Calculated properties

SevenNet-l3i5 (machine-learned potential) gives Ag2CoS4Sn (I-42m) (+1.6% biaxial strain in the (100) plane) a volume of 23.1 Å³ per atom.
GGA-PBEsol predicts that K4Li4Se3Te (Pm) has a mean electron mass of 0.26 electron masses.
r²SCAN predicts that NiPt7 (Fm-3m) (-1% biaxial strain in the (001) plane) (remark: doubtful: the differences between the cells may be largely numerical noise or rounding; without LO-TO splitting) has a top optical phonon of 210 cm⁻¹.
Experiment gives unstrained GaAs (F-43m) a density of 5.3169 g/cm³ (single crystal, 298 K). r²SCAN gives zinc-blende gallium arsenide (F-43m) (+3% uniaxial strain along [001]) a density of 5.212 g/cm³, a mean distance to the nearest neighbour of 2.465 Å, a shortest distance from As to its first shell of neighbours of 2.465 Å, a longest distance from As to its first shell of neighbours of 2.465 Å and a mean transverse strain of -0.838 %.
HSE gives AsBaRu (P4/nmm) (remark: without LO-TO splitting) a top optical phonon of 278 cm⁻¹.
LDA gives TiSi2-type Al2Ru (-0.75% uniaxial strain along [010]) a volume of 13.3 Å³ per atom.
GGA-PBEsol gives Au2InY (Fm-3m) (on the lattice of ZrAu2In) (remark: without LO-TO splitting) a top optical phonon of 178 cm⁻¹.
MACE-MPA-0 (machine-learned potential) predicts that Ni5Ta (Cmmm) has a bulk modulus of 212 GPa.
GGA-PBEsol predicts that GaSiSrZn2 (I4mm) has a density of states within about 0.2 eV of the Fermi level of 0.239 states/eV per atom, a shear modulus (Hill average) of 50.33 GPa, a Young's modulus (Hill average) of 121.1 GPa, an elastic constant C11 of 126.2 GPa, an elastic constant C12 of 31.83 GPa and an elastic constant C13 of 40.95 GPa.
GGA-PBEsol predicts that ScZnZr (P4/nmm) has an elastic constant C33 of 107.2 GPa, an elastic constant C44 of 66.63 GPa, a Drude plasma energy (mean over directions) of 3.088 eV, a Drude plasma energy (in the basal plane) of 3.430 eV, a Drude plasma energy (along c) of 2.251 eV and a resistivity times mean free path, ρλ (mean over directions) of 16.32 10⁻¹⁶ Ω m².
MS-PBEl predicts that Au3Pd (Pmm2) has a volume of 16.4 Å³ per atom.
r²SCAN predicts that Zr2PtPdGa2 (P-6m2) has an energy of formation of -0.88 eV per atom.
GAM predicts that Pd3TiZn2 (P4/mmm) has an energy of formation of -0.51 eV per atom.
GGA-PBEsol predicts that N6Ta2TiW3 (P3m1) has a density of states within about 0.4 eV of the Fermi level of 0.374 states/eV per atom, a shear modulus (Hill average) of 199.6 GPa, a Young's modulus (Hill average) of 506.6 GPa, an elastic constant C11 of 653.5 GPa, an elastic constant C12 of 184.4 GPa and an elastic constant C13 of 220.9 GPa.
HISS predicts that Pd4W (I4/m) has a density of states within about 0.2 eV of the Fermi level of 0.477 states/eV per atom.
PET-OMAD-S (machine-learned potential) gives AlGaPSb (Pmc21) (on the lattice of GaAlAsSb) (remark: without LO-TO splitting) a top optical phonon of 384 cm⁻¹.
PET-OMat-S (machine-learned potential) predicts that PtNi3Al4 (Im-3m) has an energy of formation of -0.71 eV per atom.
r2SCAN+SOC gives PbZn3STe3 (R3m) an energy of formation of -0.48 eV per atom.
LDA gives Hf2MoPd (Fm-3m) an energy of formation of -0.46 eV per atom.
As measured, unstrained BaO2 (I4/mmm) has a volume of 16.52 Å³/atom (diffraction). GGA-PBEsol predicts that tetragonal BaO2 (I4/mmm) (-4.5% biaxial strain in the (110) plane) has a volume of 15.0 Å³ per atom.
vdW-DF2 predicts that BaHf2LaO5 (P4/mmm) (remark: doubtful: it includes the strain energy of another functional's geometry) has an energy of formation of -3.38 eV per atom.
HSE gives CdGeO4Pb (Pmc21) (remark: doubtful) a calculated smallest direct gap of 0.333 eV.
M08-SO gives C2MgMnO6 (R-3) a largest spin moment on one atom of 4.598 μB.
MACE-MPA-0 (machine-learned potential) predicts that Al3As2InN2 (P3m1) (+2.4% shear strain between [1-100] and [11-20]) has an energy relative to the unstrained cell of 0.750 meV/atom and a shear stress of 0.562 GPa.
PBEsol+DMFT predicts that Ba2CrNbO2S4 (I4/mmm) (remark: not the ground state) has a largest lasting moment of a d shell in the paramagnet of 3.025 μB and a largest instantaneous moment of a d shell of 3.224 μB.
PET-OMat-S (machine-learned potential) gives SnPb2Si (R3m) an elastic constant C44 of 13.70 GPa, a highest zone-centre vibration of the computed cell of 269.6 cm⁻¹, a Poisson's ratio (Hill average) of 0.318, a longitudinal speed of sound in a polycrystal of 2.914 km/s, a transverse speed of sound in a polycrystal of 1.505 km/s and an elastic Debye temperature of 152.7 K.
PET-OMat-S (machine-learned potential) predicts that AuNbTiZr (P4mm) has an energy of formation of -0.28 eV per atom.
GGA-PBEsol predicts that Y2InCu3O6 (C2/m) has a transverse speed of sound in a polycrystal of 2.457 km/s and an elastic Debye temperature of 337.6 K.
MVS predicts that CaMn2P2 (P-3m1) has a net moment of 1.04 μB per atom.
PBEsol+DMFT predicts that O6ScV3 (R3) has a largest lasting moment of a d shell in the paramagnet of 1.917 μB and a largest instantaneous moment of a d shell of 2.144 μB.
MS0 gives Ni5PtSn2 (I4/mmm) a calculated band gap of 0.00 eV.
r2SCAN+D3(BJ) gives calcium orthostannate (Pbam) an energy of formation of -2.80 eV per atom.